Q: What does PBE give for As2Be3InP (P-6m2, hexagonal)?
A: The volume per atom is 17.3 Å^3/atom.

Task: estimate the PBEsol result for Cl12Cs4HfSn (R-3m, rhombohedral).
Answer: unit-cell parameter a 7.311 angstrom, c lattice constant 35.80 angstrom, mass density 3.770 g/cm³, average nearest-neighbor distance ⟨dNN⟩ 2.714 angstrom, d_min(Sn–first shell) 2.450 angstrom and longest Sn–neighbour distance in the first coordination sphere 2.450 angstrom

Experiment gives Pd (Fm-3m) a volume of 14.71 Å³/atom (diffraction).
Task: estimate the PBEsol result for palladium (Pd) (R-3m, rhombohedral).
Answer: volume per atom 14.6 Å^3/atom

Task: estimate the PBE result for BrIK2 (P4/mmm, tetragonal).
Answer: lowest zone-center optical phonon frequency (negative if imaginary) 26.57 cm^-1 and one-third of the trace of the high-frequency dielectric tensor 3.026

Q: What does WC give for cubic CsPbF3 (Pm-3m) (remark: without LO-TO splitting)?
A: The top zone-centre optical mode is 196 cm^-1.

Task: estimate the PBE result for CoRu (P3m1, trigonal).
Answer: magnetic moment 0.55 μB/atom

Q: What does PBE+D3(BJ) give for PtS2Se2Zr (C2/m, monoclinic) (+0.5% isotropic strain within the (100) plane)?
A: The longest Se–neighbour distance in the first coordination sphere is 2.690 angstrom and the out-of-plane strain normal to (100) is -0.534 %.

Q: What does PBE give for Si2TiZr (P2_1/m, monoclinic) (-4.5% isotropic strain within the (100) plane)?
A: The density of states within about 0.2 eV of the Fermi energy is 0.322 states/eV per atom.

Q: What does PET-OMat-S (machine-learned potential) give for Al2CuNi (R3m, rhombohedral)?
A: The C44 is 47.88 GPa, the isotropic Poisson ratio (VRH) is 0.332, the longitudinal wave velocity of the polycrystalline aggregate is 5.707 km s⁻¹, the speed of sound (shear waves, polycrystal) is 2.860 km s⁻¹ and the θD from elastic constants is 402.4 K.

In the lab, ZnO (phase not stated) shows an electron mass of 0.24 m_e (single crystal, bare mass, magnetic field perpendicular to c, cyclotron resonance).
Task: estimate the PBE+D4 result for zinc(II) oxide (ZnO) (P6_3mc, hexagonal).
Answer: CBM effective mass 0.12 mₑ

Task: estimate the BLYP result for GaO4YZn (R3m, rhombohedral).
Answer: reciprocal of the direction-averaged inverse hole effective mass 1.711 mₑ

Q: What does PBE give for Al4MgO8Zn (Cm, monoclinic) (-0.75% isotropic strain within the (001) plane)?
A: The volume per atom is 10.0 Å^3/atom.

Q: What does PBEsol give for BrI2PbTl (P4/mmm, tetragonal) (at 1.5 GPa)?
A: The volume change is -6.347 %.

Q: What does MACE-MPA-0 (machine-learned potential) give for N2NbTi (Pmm2, orthorhombic)?
A: The K0 is 331 GPa.

Task: estimate the PBE result for BGeLiO4 (I-4, tetragonal) (sheared by +3% between the [110] and [001] axes) (remark: without LO-TO splitting).
Answer: top zone-centre optical mode 904 cm^-1

Measurements on Si (Si24, Cmcm) at ambient pressure find a band gap of 1.35 eV (quasi-direct).
Q: What does GLLB-SC give for open-framework silicon (Si24) (at 8 GPa)?
A: The theoretical band gap is 0.75 eV.

Task: estimate the GLLB-SC result for tetraphosphorus pentasulfide (P4S5) (P2_1/m, monoclinic) (uniaxial [001] strain of +1.5%) (remark: doubtful).
Answer: reciprocal of the direction-averaged inverse hole effective mass 1.555 mₑ

Measurements on Si0.5Ge0.5 (diamond-type random alloy, Fd-3m) find a highest zone-centre phonon of 490 cm⁻¹ (film, 300 K, Raman scattering).
Q: What does PET-OMat-S (machine-learned potential) give for zinc-blende GeSi (F-43m, cubic) (remark: without LO-TO splitting)?
A: The top zone-centre optical mode is 399 cm^-1.

Task: estimate the AM05 result for RuRh (C2) (at 12 GPa).
Answer: density of states within about 0.2 eV of the Fermi energy 0.860 states/eV per atom

Task: estimate the PBEsol result for Al4Co3 (C2/m, monoclinic).
Answer: volume per atom 13.8 Å^3/atom

Q: What does CHGNet 0.3.0 (machine-learned potential) give for bismuth oxytelluride (Bi2O2Te) (I4/mmm, tetragonal) (in the Bi2O2Se lattice)?
A: The lowest zone-center optical phonon frequency (negative if imaginary) is 24.38 cm^-1.

Q: What does PBEsol give for B2Nb2SO7 (Cm) (-1% biaxial strain in the (010) plane)?
A: The reciprocal of the direction-averaged inverse hole effective mass is 1.256 mₑ, the energy difference ΔE with respect to the unstrained lattice is 3.241 meV atom⁻¹ and the mean in-plane stress (negative in compression) is -4.795 GPa.

In the lab, GaP0.8As0.2 (alloy, F-43m) shows a smallest direct gap of 2.44 eV (polycrystal, 1e+17 carriers per cm³, 300 K, electroreflectance).
Task: estimate the HSE06@PBE result for AsGa5P4 (Imm2, orthorhombic) (in the Al5P4As lattice).
Answer: theoretical lowest direct band-gap energy E_dir 2.084 eV

Q: What does PBEsol give for Hf3N8Sn3 (R3, rhombohedral) (remark: without LO-TO splitting)?
A: The top zone-centre optical mode is 781 cm^-1.

Task: estimate the PBE result for F10FeGa2Mn (C2/m, monoclinic) (+1.5% isotropic strain within the (001) plane).
Answer: unit-cell parameter a 10.22 angstrom, b-axis lattice constant 3.844 angstrom, c lattice constant 9.888 angstrom, mass density 3.831 g/cm³, average nearest-neighbor distance ⟨dNN⟩ 1.918 angstrom and d_min(Fe–first shell) 1.917 angstrom

Experimentally, BiSCl (Pnma) has a volume of 25.33 Å³/atom (diffraction).
Task: estimate the PET-MAD-S 1.6+D3(BJ) (machine-learned potential) result for demicheleite-(Cl) (bismuth sulfide chloride) (Pnma, orthorhombic).
Answer: volume per atom 25.8 Å^3/atom

Q: What does PBEsol give for Hg3PbSeTe3 (P4/mmm, tetragonal) (at 4.5 GPa)?
A: The unit-cell parameter a is 5.937 angstrom, the c lattice constant is 5.843 angstrom, the mass density is 10.24 g/cm³, the average nearest-neighbor distance ⟨dNN⟩ is 2.922 angstrom, the d_min(Se–first shell) is 2.922 angstrom and the longest Se–neighbour distance in the first coordination sphere is 2.969 angstrom.

Q: What does r²SCAN give for Ruddlesden-Popper BaFe2La2O7?
A: The magnetic moment is 0.00 μB/atom.

As measured, unstrained NbP (I41md) has a band gap of 0 eV (a metal, no gap).
Task: estimate the PBEsol result for NbP (I41md) (-2% uniaxial strain along [001]).
Answer: theoretical band gap 0.00 eV

Task: estimate the PBEsol result for AgOSbSe (P3m1, trigonal).
Answer: formation energy -0.19 eV per atom

Q: What does r²SCAN give for O3-sodium chromite (uniaxial [1-100] strain of -3%) (remark: not the ground state)?
A: The maximum spin magnetic moment on a single atom is 2.878 Bohr magnetons.

Task: estimate the PBEsol result for GeNi3Pd3Si2 (Pm, monoclinic) (uniaxial [100] strain of +3%).
Answer: density of states within about 0.2 eV of the Fermi energy 0.246 states/eV per atom, energy difference ΔE with respect to the unstrained lattice 4.221 meV atom⁻¹ and applied uniaxial stress (σ > 0 for tension) 3.310 GPa